Simulation summary

formula; space group; system; theory; remark; highest phonon wavenumber at q = 0 (without LO–TO splitting) [1/cm]; measured
tetragonal ordered CdSe₀.₅Te₀.₅; P-4m2, tetragonal; -; PBE; without LO-TO splitting; 155; -
Ba3HfTi2O9; P4mm; -; PBE; without LO-TO splitting; 714; -
orthorhombic O₃TiZn; Pna2₁, orthorhombic; +3% biaxial strain in the (001) plane; PET-OMat-S+D3(BJ) (machine-learned potential); without LO-TO splitting; 750; -
trigonal AsGa₆N₅; P3m1, trigonal; -; GFN1-xTB (tight binding); without LO-TO splitting; 475; -
cubic CuNi₂W; Fm-3m, cubic; -; PET-OMat-S (machine-learned potential); without LO-TO splitting; 238; -
Ga3Al3P4As2; Pmm2; -; GFN1-xTB (tight binding); without LO-TO splitting; 402; -
trigonal ordered Cd₀.₅Hg₀.₅Te; P3m1, trigonal; +0.5% uniaxial strain along [11-20]; PBEsol; without LO-TO splitting; 142; -
K2NiF4-type O₄SnSr₂; I4/mmm, tetragonal; -2.4% biaxial strain in the (100) plane; rigid-ion Morse (force field); without LO-TO splitting; 844; -
rutile O₂Sn; -; +1.5% biaxial strain in the (001) plane, other dimensions held; PBE; without LO-TO splitting; 672; unstrained O2Sn (rutile (cassiterite), P42/mnm): highest zone-centre phonon 773 cm⁻¹ (Raman)
orthorhombic Se₂Si; Ibam, orthorhombic; -0.75% biaxial strain in the (100) plane; PBE+D3(BJ); without LO-TO splitting; 495; unstrained Se2Si (bulk chain structure of edge-sharing tetrahedra, Ibam): highest zone-centre phonon 515 cm⁻¹ (Raman)
trigonal ordered Sn₀.₅Ge₀.₅S₀.₅Se₁.₅; P3m1, trigonal; -; PET-OMat-S+D3(BJ) (machine-learned potential); without LO-TO splitting; 326; -
wurtzite GaAs; P63mc; -2% biaxial strain in the (10-10) plane; MACE-MPA-0 (machine-learned potential); without LO-TO splitting; 252; GaAs (P63mc): highest zone-centre phonon 267 cm⁻¹ (nanostructure, Raman scattering at room temperature)
trigonal ordered Hg₀.₅Zn₀.₅Se; P3m1, trigonal; -; PBE; without LO-TO splitting; 193; -
trigonal ordered Ta₀.₃₇₅Nb₀.₆₂₅N; P3m1, trigonal; -; PET-OMat-S (machine-learned potential); without LO-TO splitting; 649; -
zinc-blende AlN; -; -; PBE; without LO-TO splitting; 636; AlN (F-43m): highest zone-centre phonon 646 cm⁻¹ (film, infrared spectroscopic ellipsometry)
hexagonal AsBO₃Sr₃; P6₃/mmc, hexagonal; -; PBE; without LO-TO splitting; 1207; -
monoclinic H₃ILi₄O₃; P2₁/m, monoclinic; on the lattice of Li4H3O3Br; PBE; without LO-TO splitting; 3658; -
monoclinic CrPbSi; C2, monoclinic; -; SevenNet-l3i5 (machine-learned potential); without LO-TO splitting; 425; -
tetragonal BiO₂SSc; I4mm, tetragonal; -; MACE-MPA-0 (machine-learned potential); without LO-TO splitting; 517; -
rhombohedral Al₂GaO₆Sc; R3, rhombohedral; -; SevenNet-0 (machine-learned potential); without LO-TO splitting; 682; -
TiP-type AsZr; -; -; PBEsol; without LO-TO splitting; 270; -
tetragonal AsBa₂O₆V; P4/mmm, tetragonal; -; PET-OMat-S (machine-learned potential); without LO-TO splitting; 530; -
rhombohedral ordered Hf₀.₅Ti₀.₅NbSi₂; R3m, rhombohedral; -; MACE-MPA-0 (machine-learned potential); without LO-TO splitting; 354; -
CsCl-type RuSi; Pm-3m; -; PET-MAD-S 1.6 (machine-learned potential); without LO-TO splitting; 246; -
tetragonal ClFSn; P4/nmm, tetragonal; -; PBEsol; without LO-TO splitting; 281; -
trigonal CGeNbSn; P3m1, trigonal; -; MACE-MPA-0 (machine-learned potential); without LO-TO splitting; 511; -
BiGa2N3; P3m1; -; LDA; without LO-TO splitting; 682; -
orthorhombic AgPb₂Sn₂; Ccc2, orthorhombic; -; PET-OMAD-S (machine-learned potential); without LO-TO splitting; 133; -
LaMgBiSb; P4/nmm; -; PBE; without LO-TO splitting; 227; -
wurtzite GaSb; P6₃mc, hexagonal; -; MACE-MPA-0+D3(BJ) (machine-learned potential); without LO-TO splitting; 214; GaSb (zinc blende, F-43m): highest zone-centre phonon 225.6 cm⁻¹ (Raman scattering)
tetragonal BrClH₂Sr₂; P4mm, tetragonal; at 16 GPa; PET-OMAD-S (machine-learned potential); without LO-TO splitting; 1158; -
SSeW; -; two-dimensional crystal, +1.6% biaxial strain in its plane; CHGNet 0.3.0 (machine-learned potential); without LO-TO splitting; 361; -